Calculated properties

| Crystal | Symmetry | System | Method | Remark | Result | measured |
|---|---|---|---|---|---|---|
| Hf2Sn2S7Se | P3m1, No. 156 | - | PBE+D3(BJ) | - | effective mass of electrons 0.45 mₑ | - |
| NaCl-type CsF | - | at 4 GPa | HSE06@PBE | - | computed energy band gap 7.48 eV | CsF (Fm-3m) at ambient pressure: band gap = 10.0 eV |
| ordered Ge0.5Si0.5O2 | I-4, No. 82 | +2% uniaxial strain along [001], other dimensions held | rigid-ion Morse (force field) | doubtful | applied uniaxial stress (σ > 0 for tension) 3.022 GPa | - |
| NiCoSi4 | R-3m, No. 166 | -1.5% uniaxial strain along [0001] | PBE | - | density of states within about 0.2 eV of the Fermi energy 0.177 states/eV per atom | - |
| ordered Hf0.75Zr0.25Se2 | C2/m, No. 12 | +1% biaxial strain in the (100) plane | r2SCAN+D3(BJ) | - | cell parameter a 12.33 angstrom; unit cell dimension b 7.586 angstrom; lattice parameter c 6.565 angstrom; ρ 6.807 g/cm^3; average nearest-neighbour interatomic distance 2.672 angstrom; minimum first-shell distance around Hf 2.670 angstrom | - |
| Mo3Si5C8 | P3m1, No. 156 | +2% biaxial strain in the (10-10) plane | LDA | - | V/N 11.3 A^3/atom | - |
| ZrTa2C3 | P-3m1 | +3.6% biaxial strain in the (0001) plane, other dimensions held | r2SCAN | - | average nearest-neighbour interatomic distance 2.314 angstrom; minimum first-shell distance around Zr 2.369 angstrom; longest Zr bond length in the first coordination shell 2.389 angstrom | - |
| gahnite (Al2ZnO4) | - | -1.2% biaxial strain in the (001) plane | rigid-ion Morse (force field) | - | E(ε) − E(0) 1.991 meV atom⁻¹; average in-plane stress (σxx + σyy)/2 (tensile > 0) -2.904 GPa | - |
| Si3C | P-4m2, No. 115 | +3.6% biaxial strain in the (001) plane, other dimensions held | r2SCAN | - | wavenumber of the lowest-lying optical phonon at the Brillouin zone centre (negative if imaginary) 212.7 cm-1 | - |
| Ru | - | -3.6% biaxial strain in the (11-20) plane | LDA | - | V/N 12.5 A^3/atom | unstrained Ru (P63/mmc): volume = 13.57 Å³/atom (diffraction) |
| ZnPbO2 | P4/nmm, No. 129 | +3% biaxial strain in the (001) plane | LDA | doubtful | harmonic average of the effective mass of holes over crystal directions 0.772 mₑ | - |
| Ni2CoMn | Pmmm, No. 47 | - | PBEsol | - | formation enthalpy 0.00 eV/atom | - |
| Al5CoW2 | P4/mmm, No. 123 | - | AM05 | - | density of states within about 0.2 eV of the Fermi energy 0.437 states/eV per atom; spin polarisation near the Fermi level -55.32 %; largest on-site spin moment 1.245 μB | - |
| Zr4CN3 | R-3m, No. 166 | - | PBEsol | - | V/N 12.1 A^3/atom | - |
| tetragonal WO3 | P4/nmm, No. 129 | -2% biaxial strain in the (110) plane | PBE | - | cell parameter a 5.296 angstrom; lattice parameter c 3.918 angstrom; ρ 7.008 g/cm^3; average nearest-neighbour interatomic distance 1.822 angstrom; longest W bond length in the first coordination shell 1.912 angstrom | unstrained WO3 (monoclinic, P21/c): density = 7.2 g/cm³; unstrained WO3 (α (tetragonal), P4/nmm): a = 5.25, c = 3.915 Å (phase stable 720 to 900 C) |
| Ti2Si3C5 | P3m1, No. 156 | - | PBEsol | - | computed energy band gap 1.18 eV | - |
| GaAl2In2Sb5 | C2, No. 5 | - | PBEsol | - | average distance from the Sb site to its 4 nearest neighbors 2.721 angstrom | - |
| Pt3Se4Te2 | P3m1, No. 156 | -2% biaxial strain in the (0001) plane | rev-vdW-DF2 | - | density of states within about 0.2 eV of the Fermi energy 0.346 states/eV per atom; E(ε) − E(0) 9.065 meV atom⁻¹; average in-plane stress (σxx + σyy)/2 (tensile > 0) -3.284 GPa | - |
| defect chalcopyrite HgGa2Se4 | I-4 | +1.5% uniaxial strain along [001], other dimensions held | PBE | - | harmonic average of the effective mass of holes over crystal directions 0.240 mₑ | - |
| MnFe2Co4Ni5 | Pmm2 | +0.8% biaxial strain in the (001) plane | PBE | - | density of states within about 0.4 eV of the Fermi energy 1.012 states/eV per atom; spin polarisation near the Fermi level -37.87 %; largest on-site spin moment 3.079 μB; E(ε) − E(0) 0.922 meV atom⁻¹; average in-plane stress (σxx + σyy)/2 (tensile > 0) 1.690 GPa | - |
| Na2Zn2O3 | P21/c | -2.4% biaxial strain in the (100) plane | HSE06@PBE | - | computed smallest direct gap 2.874 eV | - |
| AlGaInSb3 | P3m1, No. 156 | - | PBEsol | - | cell parameter a 4.438 angstrom; lattice parameter c 10.85 angstrom; ρ 5.176 g/cm^3; average nearest-neighbour interatomic distance 2.683 angstrom; minimum first-shell distance around Sb 2.643 angstrom; longest Sb bond length in the first coordination shell 2.817 angstrom | - |
| Ti3Sr2BaO9 | Cmmm, No. 65 | - | PBEsol | - | formation enthalpy -3.22 eV/atom | - |
| W2S3Se | P-6m2 | P-6m2 order with 15% unlike pairs | LDA | doubtful: it includes the strain energy of another functional's geometry | relative energy E_rel (reference: P3m1 ordering) 2.196 meV atom⁻¹ | - |